First-principles data

hexagonal Li8GeO6 (P63cm)
functional: PBEsol
calculated lowest direct band-gap energy E_dir: 3.641 eV

PdNi2 (Immm), no spin
functional: PBEsol
remark: doubtful
N(E) within ~0.4 eV of E_F: 2.085 states/eV per atom

orthorhombic silver copper oxide AgCuO (Cmcm)
functional: PBEsol
calculated lowest direct band-gap energy E_dir: 1.061 eV

double perovskite BYNO
functional: HSE06
calculated lowest direct band-gap energy E_dir: 4.457 eV
measured: band gap 3.8 eV (powder, diffuse reflectance)

bixbyite manganese sesquioxide (Ia-3), [001] axis strained uniaxially by +1.5%
functional: PBE+U
net magnetization: 1.60 μB/atom

orthorhombic intermetallic SrAl3Ga (F222)
functional: PET-OMat-S (machine-learned potential)
volume per atom: 22.3 Å³/atom

monoclinic intermetallic K4AgAuBi2 (C2/m), (100) biaxial strain, ε = -1%
functional: r2SCAN
volume per atom: 35.0 Å³/atom

hexagonal gold scandium oxide AuScO2 (P63/mmc)
functional: GLLB-SC
calculated lowest direct band-gap energy E_dir: 3.685 eV

orthorhombic Cu3TaAs2I2 (Cmm2), (010) biaxial strain, ε = -0.75%
functional: r2SCAN
remark: doubtful
conduction-band effective mass: 0.93 mₑ

rhombohedral GaInPSb (R3m)
functional: PBEsol
frequency of the lowest Γ-point optical mode (negative values denote imaginary frequencies): 47.44 1/cm

hexagonal intermetallic Ag3Sn (P-6m2), under 10 GPa
functional: PBE+D3
calculated energy gap: 0.00 eV
measured: Ag3Sn (Pmmn) at ambient pressure: band gap 0 eV (a metal, no gap)

4H-silicon carbide (P63mc)
functional: PW91
volume per atom: 10.5 Å³/atom
measured: SiC (R3m): volume 10.35 Å³/atom (diffraction)

trigonal cadmium zinc selenide Cd2ZnSe3 (P3m1), (11-20) biaxial strain, ε = -1.5%
functional: PBEsol
volume per atom: 25.9 Å³/atom

YInAl6O12 (P1)
functional: HSE03
calculated lowest direct band-gap energy E_dir: 5.125 eV

GeSi3C (Cm), +2% biaxial strain in the (001) plane
functional: PET-OMat-S (machine-learned potential)
ΔE vs. the undeformed cell: 8.221 meV atom⁻¹
avg. in-plane stress (+ = tension): 3.926 GPa

tetragonal intermetallic Ag6InSn (P4/mmm), (001) biaxial strain, ε = -1.5%
functional: LDA
volume per atom: 17.2 Å³/atom